Task: estimate the DFT-r2SCAN result for Pd2SnTi (space group P4/mmm).
Answer: D(E) averaged from about 0.2 eV below to about 0.2 eV above EF 0.322 states/eV per atom, mean magnitude of the group velocity on the Fermi surface 5.599 10⁵ m/s, directionally averaged bare plasma frequency 4.270 eV, unscreened plasma energy in the basal plane 4.853 eV, Drude plasma frequency for light polarized along c 2.757 eV and ρ0λ averaged over transport directions 17.38 10⁻¹⁶ Ω m²

As measured, CaO3Pt (Cmcm) has a volume of 11.40 Å³/atom (diffraction).
Task: estimate the DFT-PBEsol result for post-perovskite CaO3Pt.
Answer: volume 11 Å³/atom